First-principles data

When monoclinic ordered AlP0.5Sb0.5 (Cm, #8) is calculated with revPBE+D3, the calculated energy band gap is 0.88 eV.
We ran PBEsol on a (11-20)-oriented trigonal MgBeO2 surface (P3m1, #156) (d_slab = 7.5 Å) and found that its calculated energy band gap is 3.45 eV.
We ran PBE0 on GeBi2Te4 (I-4m2) and found that its calculated energy band gap is 0.40 eV. Experimentally, GeBi2Te4 (alloy, R-3m) has a band gap of 0.18 eV (10 K, photon-energy-dependent ARPES).
When trigonal Pb6S5Se (P-3m1, #164) is calculated with PBEsol (remark: doubtful: the gap is so narrow that the bands may be crossed or inverted), the calculated energy band gap is 0.11 eV.